Simulation summary

## chlorothionite K₂Cu(SO₄)Cl₂
DFT (r2SCAN) results
volume per atom: 19.2 Å^3/atom
experimental value: volume 19.14 Å³/atom (diffraction)

## Ti4Rh3Pt2 (C2/m)
DFT (r2SCAN) results
volume per atom: 15.1 Å^3/atom

## Cs₃BiBr₆ (#84)
r2SCAN+rVV10 results
volume per atom: 38.4 Å^3/atom

## YbRe₃O₁₂ (#176)
DFT (r2SCAN) results
volume per atom: 16.3 Å^3/atom
experimental value: volume 16.42 Å³/atom (diffraction)

## BaPt₄In (#216)
DFT (r2SCAN) results
volume per atom: 19.7 Å^3/atom

## La3Co4Si4 (I-43m)
DFT (r2SCAN) results
volume per atom: 17.8 Å^3/atom

## TmCoSi₂ (#63)
DFT (r2SCAN) results
volume per atom: 15.6 Å^3/atom

## C16H17IO3 (P-1)
r2SCAN+rVV10 results
volume per atom: 9.7 Å^3/atom

## Ni₇Pd₅ (#12)
DFT (r2SCAN) results
volume per atom: 12.7 Å^3/atom

## Hf3Ni4Bi2Sb2 (I-42m)
DFT (r2SCAN) results
volume per atom: 20.5 Å^3/atom

## Ta₃Pt₅ (#123)
DFT (r2SCAN) results
volume per atom: 16.4 Å^3/atom

## Nb12InGa3 (Pmmm)
DFT (r2SCAN) results
volume per atom: 17.6 Å^3/atom

## Cu2PtS4 (Imma)
DFT (r2SCAN) results
volume per atom: 17.2 Å^3/atom

## BaYF₅ (#123)
DFT (r2SCAN) results
volume per atom: 14.1 Å^3/atom

## Ni₉InSb₂ (#123)
DFT (r2SCAN) results
volume per atom: 12.6 Å^3/atom

## PbTeO₄ (#15)
DFT (r2SCAN) results
volume per atom: 13.5 Å^3/atom